Computed values

* alpha-B (R-3m), +1.5% uniaxial strain along [1-100]: HSE06@PBE calculated bandgap 2.10 eV [experiment: unstrained B (phase not stated): band gap 1.5 eV (0 K)]
* Sc2O2Te (I4/mmm): GGA-PBE (remark: doubtful: the gap is so narrow that the bands may be crossed or inverted) calculated bandgap 0.09 eV
* wurtzite gallium monophosphide (P63mc, hexagonal), (0001)-plane biaxial strain: -1.5%: PBE+D3 calculated bandgap 1.39 eV [experiment: GaP (P63mc): band gap 2.19 eV (nanostructure, film, 10 K, photoluminescence excitation)]
* ordered Ga0.5Al0.5N (R-3m, rhombohedral), 3 GPa: GW (G0W0@PBE) calculated bandgap 3.78 eV
* CsVMo2O8 (P-3m1, trigonal): PBE0 calculated bandgap 0.00 eV
* PbFCl-type BaFBr: GGA-PBEsol calculated bandgap 4.69 eV [experiment: band gap 8.3 eV (excitation spectrum threshold)]
* GaB3P4 (P-43m), P-43m order: HSE06@PBE calculated bandgap 1.11 eV
* Sn4Pb2Se3Te3 (P2/m, monoclinic), 4 GPa: DFT-LDA calculated bandgap 0.00 eV
* ordered W0.5Mo0.5S2, sheet: GGA-PBE calculated bandgap 1.82 eV
* TaWSSe3 (P3m1), +2.25% biaxial strain in the (0001) plane: DFT-LDA calculated bandgap 0.00 eV
* Hf3ZrC2N2 (I4/mmm, tetragonal), (001)-plane biaxial strain: -2.25%: r²SCAN calculated bandgap 0.00 eV
* TaNbO5 (I4mm, tetragonal): GLLB-SC calculated bandgap 3.35 eV
* α-quartz silicon(IV) oxide (P3121, trigonal), (0001)-plane biaxial strain: +2.25%: GGA-PBEsol calculated bandgap 5.59 eV [experiment: unstrained SiO2 (quartz, P3121): band gap 9.0 eV (approximate)]
* wolframite-type scandium orthotantalate (P2/c, monoclinic): HSE calculated bandgap 5.80 eV
* Ru7Co (Amm2, orthorhombic), uniaxial strain ∥ [001]: +1%: DFT-LDA calculated bandgap 0.00 eV
* Sn2Pb6Se5Te3 (Pm, monoclinic): rVV10 calculated bandgap 0.23 eV